crystal, symmetry, functional, average volume per atom [Å3/atom], measured
Ba3 Cl1 O10 P3, Pca2₁, r²SCAN+D4, 16.5, "volume = 16.64 Å³/atom (293 K, diffraction)"
alpha-Cr₂O₃, -, "r²SCAN+U, at 300 K with vibrations", 9.8, volume = 9.66 Å³/atom (diffraction)